With DFT (PBEsol), we obtain for a neutral interstitial H atom (H_i) in cubic WO3 (32-atom host supercell) a cell spin magnetic moment of 0.970 μ_B and a maximum spin magnetic moment on a single atom of 0.355 μ_B.
With DFT (PBEsol), we obtain for MgSiAs2(11-20) [P3m1, trigonal] (8.0 Å thin film) an EA of 4.3 eV.
With DFT (PBEsol), we obtain for a Nb-on-Ti substitution (Nb_Ti) in TiSi (titanium silicide) [Cmmm, orthorhombic] (doped at 1 in 16, biaxially strained by +1.2% in the (100) plane) a density of states within about 0.4 eV of the Fermi energy of 0.591 states/eV per atom.
Calculations on ordered GeS0.5Se0.5 [P21/m, monoclinic] with GLLB-SC yield a calculated band gap Eg of 1.7 eV. Experiment gives GeS0.5Se0.5 (alloy, Pnma) a band gap of 1.38 eV (polarised absorption and photoreflectance).
With DFT (PBE), we obtain for a (100) film of SrCaTi2O6 (about 8 Å thick, with Se for the outermost O) an EA of 5.8 eV.
Calculations on a (110)-oriented surface of cubic diamond (C) (H-terminated 6.3 Å slab) with PBE+D3(BJ) yield an ionization potential (IP) of 3.3 eV.
With DFT (PBEsol), we obtain for the (001) surface of CoPtNi2Si4 [P21/m] (7.7 Å film) a calculated band gap Eg of 0.0 eV.
With DFT-LDA, we obtain for intermetallic FePtNi(11-20) [P3m1, trigonal] (4.0 Å thin film) a WF of 4.7 eV.
Calculations on an As-on-Si substitution (As_Si) in ordered Ge0.75Si0.25 [R3m, rhombohedral] (1 out of 7) with DFT (PBEsol) yield a unit-cell parameter a of 3.998 Å, a cell length c of 19.52 Å, an average distance from the dopant site to its 4 nearest neighbors of 2.517 Å and a relative change in mean atomic volume of 1.517 %.
With DFT (PBE), we obtain for Bi3SbSeTe5(010) [Cm, monoclinic] (6.5 Å thin film) (remark: doubtful: the cell's symmetry or starting geometry may have kept it from a lower structure) a ⟨dNN⟩ of 2.861 Å and a separation of the film's two opposite outermost atomic planes of 6.123 Å.
With DFT (PBE), we obtain for a neutral Cu interstitial in BAlSb2 [R3m] (28-atom cell) a maximum host-atom displacement of 0.105 Å.
With SevenNet-0 (machine-learned potential), we obtain for Mn substituting for Cr in C15 NbCr2 [Fd-3m] (1 in 16) an energy of substitution of -0.1 eV.
Calculations on a Bi-on-Pt substitution (Bi_Pt) in CdPtF6 (cadmium platinum fluoride) [R-3, rhombohedral] (1 out of 4) with r2SCAN meta-GGA yield a cell spin magnetic moment of 1 μ_B and a maximum spin magnetic moment on a single atom of 0.157 μ_B.
With r²SCAN+rVV10, we obtain for a neutral Ge-site vacancy (V_Ge) in GeO [P4/nmm, tetragonal] (32-atom host supercell) an average outward relaxation of the first-neighbor shell around the defect of 0.166 Å and a maximum host-atom displacement of 0.167 Å.
With HSE06@PBE, we obtain for cubic perovskite PbCsF3 a calculated band gap Eg of 3.7 eV.
Calculations on intermetallic PtCu4 [R-3m, rhombohedral] with DFT-LDA yield a unit-cell parameter a of 2.594 Å and a cell length c of 30.73 Å.
With DFT (PBE), we obtain for a Ga-on-Sn substitution (Ga_Sn) (next to 3 S and 3 Se) in Sn2Pb3S4Se [Cm, monoclinic] (1 out of 6) an energy of substitution of 0.7 eV.
Calculations on ordered SrS0.25Se0.75(10-10) [R-3m, rhombohedral] (6.3 Å thin film) with DFT (PBEsol) yield a surface energy σ of 0.9 J/m².
With DFT (PBEsol), we obtain for intermetallic NiCu(11-20) [P-6m2, hexagonal] (8.6 Å thin film) a density of states within about 0.2 eV of the Fermi energy of 1.091 states/eV per atom and a maximum spin magnetic moment on a single atom of 0.483 μ_B.
With DFT (PBEsol), we obtain for a Pb-on-Ga substitution (Pb_Ga) in a sheet of ordered Al0.5Ga0.5Cl3 (1 out of 4) a cell spin magnetic moment of 1 μ_B and a maximum spin magnetic moment on a single atom of 0.192 μ_B.
Calculations on a P-on-N substitution (P_N) (next to 2 Hf and 4 Ti) in ordered Hf0.5Ti0.5N [P4/mmm, tetragonal] (6.25% P doping) with r2SCAN meta-GGA yield a density of states within about 0.4 eV of the Fermi energy of 0.386 states/eV per atom.
Calculations on an Au-on-Ni substitution (Au_Ni) in intermetallic CoNiAl2 [P4/mmm, tetragonal] (12.5% Au doping) with DFT (PBE) yield a unit-cell parameter a of 2.915 Å, a cell length c of 5.734 Å, an average distance from the dopant site to its 8 nearest neighbors of 2.615 Å and a relative change in mean atomic volume of 2.397 %.
With PBE+D3(BJ), we obtain for a sheet of In4Se3S [Cm] (2 layers) a ⟨dNN⟩ of 2.615 Å, a z_max − z_min of the atomic positions of 13.70 Å and a mean interlayer distance of 8.273 Å.
With DFT (PBEsol), we obtain for a (110)-oriented surface of RuGe (ruthenium germanide) [Pm-3m, cubic] (6.4 Å thin film) a WF of 4.9 eV.